Computed values

Compound & Space group & System & Theory & Computed band gap [eV] & experiment \\
\hline
trigonal PbCd$_{2}$SeTe$_{2}$ & P3m1, trigonal & at 2 GPa & HSE & 1.09 & - \\
FeZn13 & C2/m & - & HSE & 0.00 & - \\
Ba2BiTaO6 & C2/m & -1.5% uniaxial strain along [010] & PBE0 & 4.15 & Ba2BiTaO6 (R-3): band gap 3.2 eV (film, 40 nm, optical absorption) \\
orthorhombic ZnSnAsP & I2$_{1}$2$_{1}$2$_{1}$, orthorhombic & +2.4% uniaxial strain along [100] & evGW@r2SCAN & 1.07 & - \\
tetragonal SrAu$_{2}$O$_{2}$ & I4$_{1}$/amd, tetragonal & - & evGW0@r2SCAN & 2.32 & - \\
orthorhombic ordered Cd$_{0.8}$Mg$_{0.2}$S$_{0.8}$Te$_{0.2}$ & Imm2, orthorhombic & - & HSE & 1.62 & - \\
orthorhombic Zr$_{2}$TiPt$_{4}$Si$_{4}$ & Immm, orthorhombic & -1.2% uniaxial strain along [010] & HSE & 0.00 & - \\
monoclinic Ga$_{3}$Al$_{3}$Sb$_{2}$PAs$_{3}$ & Cm, monoclinic & +3% uniaxial strain along [100], other dimensions held & PBEsol0 & 2.12 & - \\
monoclinic Y$_{2}$CuAgSe$_{4}$ & C2/m, monoclinic & C2/m order with 100% unlike pairs & B3PW91 & 2.50 & - \\
tetragonal ordered W$_{0.5}$Mo$_{0.5}$Ge$_{0.5}$Si$_{1.5}$ & P4mm, tetragonal & +2.25% biaxial strain in the (001) plane, other dimensions held & DFT-LDA & 0.00 & - \\
hexagonal Sr$_{3}$Ca$_{3}$As$_{4}$Sb$_{2}$ & P$\bar{6}$2m, hexagonal & - & SCAN & 0.00 & - \\
rhombohedral RbN$_{3}$ & R$\bar{3}$m, rhombohedral & - & HSEsol & 5.24 & - \\
GaAs5 & Cc & - & HSE12s & 0.67 & - \\
monoclinic RbGdSeS & P2/m, monoclinic & on the lattice of CsGdSeS & LDA+U+SOC & 1.53 & - \\
LiGaC4N4 & P-43m & - & DD-RSH-CAM & 10.95 & - \\
trigonal Mg$_{2}$Y$_{3}$Al & P$\bar{3}$m1, trigonal & - & r2SCAN+rVV10 & 0.00 & - \\
tetragonal NaCu$_{2}$VS$_{4}$ & P$\bar{4}$2m, tetragonal & +1.2% uniaxial strain along [110] & r²SCAN & 1.11 & - \\
triclinic Sb$_{4}$Ta$_{2}$O$_{11}$ & P$\bar{1}$, triclinic & -1.5% biaxial strain in the (001) plane & r²SCAN & 2.97 & - \\
Hf2Zr2Se7Te & Pm & -0.75% uniaxial strain along [100] & B3PW91 & 0.82 & - \\
C8H6BrN3O2 & P-1 & +1.2% biaxial strain in the (001) plane & rVV10 & 2.66 & - \\
monoclinic C$_{2}$H$_{8}$IN & C2/m, monoclinic & - & ωB97X & 9.87 & - \\
monoclinic La$_{4}$PdO$_{7}$ & C2/m, monoclinic & +1% uniaxial strain along [001] & HSE & 2.21 & - \\
hcp Ni & P63/mmc & +0.75% shear strain between [0001] and [1-100] & r²SCAN & 0.00 & unstrained Ni (Fm-3m): band gap 0 eV (a metal, no gap) \\
ScInTe3 & Cmc21 & - & r2SCAN+D3(BJ) & 0.76 & - \\
cubic UPdZn$_{4}$ & F$\bar{4}$3m, cubic & - & mBEEF & 0.00 & - \\
tetragonal LiCd$_{2}$GaS$_{4}$ & I$\bar{4}$2m, tetragonal & - & LAK & 2.86 & - \\
rhombohedral Ge$_{3}$Bi$_{2}$Se$_{6}$ & R3m, rhombohedral & at 2 GPa & OFR2 & 0.00 & - \\
monoclinic BaP$_{2}$O$_{6}$ & C2/c, monoclinic & - & r2SCAN0 & 8.31 & - \\
orthorhombic InVO$_{4}$ & Cmcm, orthorhombic & - & GGA-PBEsol & 3.13 & - \\
tetragonal Pt$_{4}$Cu$_{3}$Al & I4/mmm, tetragonal & +2% biaxial strain in the (001) plane & AM05 & 0.00 & - \\
tetragonal La$_{2}$In$_{2}$Ge$_{2}$O & I4/mmm, tetragonal & on the lattice of La2Y2Ge2O & PBEsol+SOC & 0.00 & - \\
UCu2As2 & P-3m1 & - & HSE & 0.00 & - \\